Computed values

tetragonal BeZnS₂ in P4̄m2, tetragonal was studied in DFT (LDA), where its hole eff. mass (directional harmonic avg.) equals 0.424 mₑ.

TlIn4Cl2Br3 in C2/m was studied in DFT (PBEsol) (remark: doubtful: the cell and its end members may not have kept one structure), where its alloy formation enthalpy from the C2/m parent compounds Tl₅Cl₂Br₃ and In₅Cl₂Br₃ equals -0.201 meV atom⁻¹.

Within r2SCAN+D3(BJ)+SOC, Hf2TiSe3Te3 in P3m1 (+4.5% uniaxial strain along [11-20]) is found to have an electronic DOS in a window of about ±0.2 eV centered on the Fermi energy of 0.216 states/eV per atom.

tetragonal Cr₃FeAl₄ in P4/mmm, tetragonal was studied in DFT (PBEsol) (remark: not the ground state), where its net magnetization equals 1.06 μ_B/atom.

Within PBEsol+DMFT, rhombohedral Ti₂AlN in R3̄m, rhombohedral is found to have a maximum dynamically screened moment of a d shell in the paramagnetic state of 0.122 μB, a highest instantaneous on-site magnetic moment of the d electrons of 1.552 μB and a mass enhancement factor of 1.194.

Within DFT (r2SCAN), WN2 in Fd-3m is found to have a softest optical mode frequency at q = 0 (negative if unstable) of 69.01 1/cm.

Within DFT (r2SCAN), tetragonal ScZrV₂Bi₂ in I4mm, tetragonal (on the lattice of ScZrV2Sb2) is found to have a softest optical mode frequency at q = 0 (negative if unstable) of 78.94 1/cm.

Within hybrid DFT (HSE06), tetragonal LuZnGa₃ in I4mm, tetragonal (on the lattice of LaZnGa3) is found to have a calculated band gap of 0.00 eV.

Within DFT (PBEsol), trigonal Pb₅HgS₆ in P3̄m1, trigonal is found to have an average electron effective mass of 0.16 mₑ.

monoclinic Ca₂TaN₃ in C2/c, monoclinic was studied in G0W0+BSE, where its refractive index n at 589 nm with electron-hole interaction equals 2.583.

trigonal Ag₂InScO₄ in P3̄m1, trigonal was studied in DFT (PBEsol), where its mean atomic volume equals 14.0 A^3/atom.

Within DFT (r2SCAN), BaAu2SiTe3Se in P1 is found to have a crystallographic density Dx of 6.557 g/cc, an average distance from each atom to its closest neighbor of 2.599 angstrom, an a-axis lattice constant of 6.989 angstrom, a lattice parameter b of 6.994 angstrom, a cell parameter along the c axis of 6.997 angstrom and a ⟨dNN⟩ (Te site, 2-fold coordination) of 2.574 angstrom.

orthorhombic Ca₂HgF₆ in Immm, orthorhombic (+2.4% biaxial strain in the (001) plane, other dimensions held) was studied in HSE06+BSE, where its lowest direct exciton binding energy equals 1.706 eV and its refractive index n at 589 nm with electron-hole interaction equals 1.659.

Within WC, hafnon (HfSiO₄) (+2% biaxial strain in the (100) plane, other dimensions held) is found to have a strain energy per atom of 15.63 meV atom⁻¹ and an average in-plane stress (σxx + σyy)/2 (tensile > 0) of 11.14 GPa.

Within DFT (PBEsol), trigonal KRbSnCl₆ in P3m1, trigonal is found to have a ΔEf of -1.52 eV/atom.

AlB2-type ScB₂ (+0.8% biaxial strain in the (0001) plane) was studied in hybrid DFT (HSE06), where its mean atomic volume equals 10.1 A^3/atom. In experiments on unstrained ScB2 (P6/mmm), the volume is 10.08 Å³/atom (diffraction).

rhombohedral InGa₂AlO₆ in R3̄, rhombohedral (at 5 GPa) was studied in DFT (PBEsol), where its softest optical mode frequency at q = 0 (negative if unstable) equals 115.4 1/cm, its average lattice thermal conductivity at 300 K equals 8.358 W/m-K, its lattice contribution to the thermal conductivity normal to the c axis at 300 K equals 8.849 W/m-K and its directionally averaged lattice thermal conductivity at 300 K without isotope scattering equals 8.376 W/m-K.

Within hybrid DFT (HSE06), orthorhombic ZrSi₂ in Cmmm, orthorhombic is found to have a calculated band gap of 0.00 eV. In experiments on ZrSi2 (Cmcm), the band gap is 0 eV (metallic, no gap).

Within optB88-vdW, cubic MgTiRhIn in F4̄3m, cubic (on the lattice of MgTiRhAl) is found to have a calculated band gap of 0.61 eV.

Within AM05, orthorhombic ordered CuTe₀.₅S₀.₅ in Cmc2₁, orthorhombic is found to have a calculated band gap of 0.00 eV.

Within hybrid DFT (HSE06), trigonal ordered MgS₀.₅Se₀.₅ in P3m1, trigonal is found to have a calculated Eg^dir of 3.883 eV.

Within PET-OMat-S (machine-learned potential), tetragonal Ru₂HfGe₂ in I4/mmm, tetragonal is found to have a compression modulus of 176 GPa.

Within DFT (r2SCAN), tetragonal NiAuAgIn in I4̄m2, tetragonal is found to have a crystallographic density Dx of 12.17 g/cc, an average distance from each atom to its closest neighbor of 2.835 angstrom, an a-axis lattice constant of 4.062 angstrom, a cell parameter along the c axis of 7.909 angstrom and a ⟨dNN⟩ (Ni site, 12-fold coordination) of 2.847 angstrom.

Within PBEsol+D3(BJ), tetragonal BaLaS₂F in P4/nmm, tetragonal (+1% biaxial strain in the (100) plane) is found to have a softest optical mode frequency at q = 0 (negative if unstable) of -28.02 1/cm.